Calculated properties

Calculations on AlBNSb (P-6m2) with PBE+D3(BJ) yield a cell parameter a of 3.477 angstrom, a unit cell dimension c of 6.752 angstrom, a ρ$_{calc}$ of 4.077 g/cm³, a mean nearest-neighbour distance of 2.007 angstrom and an average distance from Sb to its 3 nearest neighbors of 2.007 angstrom.

Calculations on N at the C position (NC) (next to 3 Si and 1 Ta) in TaSiC$_2$ (P3m1) (25% N-doped, at a (0001) biaxial strain of +4.5% (ordered structure's axes)) with PBE yield a cell parameter a of 3.365 angstrom, a unit cell dimension c of 5.302 angstrom, a mean dopant–neighbour distance over the 4 closest atoms of 2.023 angstrom and an atomic volume change ΔΩ/Ω$_0$ of -1.825 %.

With PBE, we obtain for BiCuSeO (P4/nmm) a cell parameter a of 3.955 angstrom and a unit cell dimension c of 9.101 angstrom. Experiment gives BiCuSeO (P4/nmm) a = 3.921, c = 8.913 Å (ZrCuSiAs-type tetragonal, powder, XRD refinement).

With PBE, we obtain for Be at the Ga position (BeGa) (next to 3 As and 1 P) in Ga$_5$PAs$_4$ (I$\bar{4}$) (1 out of 15) a cell parameter a of 8.966 angstrom, a unit cell dimension c of 5.627 angstrom, a mean dopant–neighbour distance over the 4 closest atoms of 2.272 angstrom and an atomic volume change ΔΩ/Ω$_0$ of -2.113 %.

Calculations on TiTa$_2$N$_3$ (I4/mmm) with PBEsol yield a cell parameter a of 3.064 angstrom, a unit cell dimension c of 12.97 angstrom, a ρ$_{calc}$ of 12.31 g/cm³, a mean nearest-neighbour distance of 2.127 angstrom and a closest atom–atom distance of 2.107 angstrom.

With PBEsol, we obtain for Al at the Co position (AlCo) in WCoSi$_4$ (P4/mmm) (1 out of 4) a cell parameter a of 3.550 angstrom, a unit cell dimension c of 6.848 angstrom, a mean dopant–neighbour distance over the 8 closest atoms of 2.459 angstrom and an atomic volume change ΔΩ/Ω$_0$ of 3.558 %.

With PBEsol, we obtain for Sn2SiGe3 (Imm2) a cell parameter a of 4.175 angstrom, a b of 4.193 angstrom, a unit cell dimension c of 17.86 angstrom, a ρ$_{calc}$ of 5.135 g/cm³, a mean nearest-neighbour distance of 2.523 angstrom and a minimum pair distance r$_{min}$ (H atoms omitted) of 2.467 angstrom.

With rev-vdW-DF2, we obtain for Pb$_4$SSe$_3$ (Pmm2) a cell parameter a of 4.325 angstrom, a b of 12.26 angstrom and a unit cell dimension c of 4.329 angstrom.

Calculations on Hf at the Y position (HfY) in KYC$_4$ (C2/m) (1 out of 6) with PBE yield a cell parameter a of 8.139 angstrom, a b of 3.803 angstrom, a unit cell dimension c of 7.660 angstrom, a mean dopant–neighbour distance over the 6 closest atoms of 2.329 angstrom and an atomic volume change ΔΩ/Ω$_0$ of -3.463 %.

Calculations on Hf at the Zr position (HfZr) in ZrCl$_3$ (P6$_3$/mcm) (16.7% Hf substitution) with r²SCAN+D3(BJ) yield a cell parameter a of 6.338 angstrom, a unit cell dimension c of 5.993 angstrom, a mean dopant–neighbour distance over the 6 closest atoms of 2.501 angstrom and an atomic volume change ΔΩ/Ω$_0$ of -0.443 %.

Calculations on Br at the S position (BrS) (site 2 of 2) in alpha-NaS (P$\bar{6}$2m) (5.56% Br substitution) with PBE yield a cell parameter a of 7.598 angstrom, a unit cell dimension c of 5.600 angstrom, a mean dopant–nearest-neighbour distance of 2.923 angstrom and an atomic volume change ΔΩ/Ω$_0$ of 2.046 %.

Calculations on S at the N position (SN) (next to 1 In, 3 Sc and 2 Y) in YSc$_2$InN$_4$ (I$\bar{4}$m2) (1 out of 16) with PBE yield a cell parameter a of 4.736 angstrom, a unit cell dimension c of 9.419 angstrom, a mean dopant–neighbour distance over the 6 closest atoms of 2.516 angstrom and an atomic volume change ΔΩ/Ω$_0$ of 3.524 %.

With r²SCAN+D3(BJ), we obtain for HfSSe (Cm) a cell parameter a of 13.73 angstrom, a b of 3.684 angstrom and a unit cell dimension c of 8.811 angstrom.

Calculations on Cs$_4$NBr (P$\bar{4}$3m) with PBEsol yield a cell parameter a of 7.349 angstrom, a ρ$_{calc}$ of 2.617 g/cm³, a mean nearest-neighbour distance of 2.893 angstrom and an average distance from Br to its 4 nearest neighbors of 3.616 angstrom.

Calculations on Ca at the Sc position (CaSc) in MgCu2-type ScNi$_2$ (1 out of 8) with PBEsol yield a cell parameter a of 6.842 angstrom, a mean dopant–neighbour distance over the 16 closest atoms of 2.909 angstrom and an atomic volume change ΔΩ/Ω$_0$ of 1.383 %.

Calculations on ScInN2 (Cm) with r2SCAN yield a cell parameter a of 16.77 angstrom, a b of 3.258 angstrom, a unit cell dimension c of 5.630 angstrom, a ρ$_{calc}$ of 6.453 g/cm³, a mean nearest-neighbour distance of 2.265 angstrom and a cell angle beta (conventional cell) of 109.5 deg.

Calculations on N at the O position (NO) in Ca$_4$P$_2$O (Fmmm) (+1.5% biaxial strain in the (110) plane (indexed on the ordered cell), 1 in 5) with LDA yield a cell parameter a of 6.194 angstrom, a b of 6.330 angstrom, a unit cell dimension c of 14.95 angstrom, a mean dopant–neighbour distance over the 4 closest atoms of 2.221 angstrom and an atomic volume change ΔΩ/Ω$_0$ of 0.543 %.

With PBE, we obtain for Mg$_2$TeS (P$\bar{4}$m2) a cell parameter a of 4.323 angstrom and a unit cell dimension c of 6.046 angstrom.

Calculations on GeSi$_3$ (P1) with PBEsol yield a cell parameter a of 3.887 angstrom, a b of 6.741 angstrom and a unit cell dimension c of 10.27 angstrom.

With PBEsol, we obtain for Al at the Si position (AlSi) in PbSiGe$_2$ (R3m) (1 out of 7) a cell parameter a of 4.159 angstrom, a unit cell dimension c of 20.90 angstrom, a mean dopant–neighbour distance over the 4 closest atoms of 2.524 angstrom and an atomic volume change ΔΩ/Ω$_0$ of 0.184 %.

Calculations on Mg at the Li position (MgLi) in Li$_2$CuP (P6$_3$/mmc) (1 out of 16) with r2SCAN yield a cell parameter a of 4.008 angstrom, a unit cell dimension c of 7.731 angstrom, a mean dopant–neighbour distance over the 11 closest atoms of 2.694 angstrom and an atomic volume change ΔΩ/Ω$_0$ of 0.617 %.

Calculations on Hf$_2$ZrCN$_2$ (I4/mmm) with PBE yield a cell parameter a of 3.245 angstrom and a unit cell dimension c of 13.86 angstrom.

Calculations on C at the N position (CN) in ZrN (I4/mmm) (doped with 25% carbon and biaxially strained by -0.75% in the (001) plane) with PBE yield a cell parameter a of 3.224 angstrom, a unit cell dimension c of 4.657 angstrom, a mean dopant–neighbour distance over the 6 closest atoms of 2.282 angstrom and an atomic volume change ΔΩ/Ω$_0$ of 1.069 %.

Calculations on Mn at the Nb position (MnNb) in NbNiSi (F$\bar{4}$3m) (1 out of 8) with PBEsol yield a cell parameter a of 5.599 angstrom, a mean dopant–neighbour distance over the 4 closest atoms of 2.440 angstrom and an atomic volume change ΔΩ/Ω$_0$ of -0.827 %.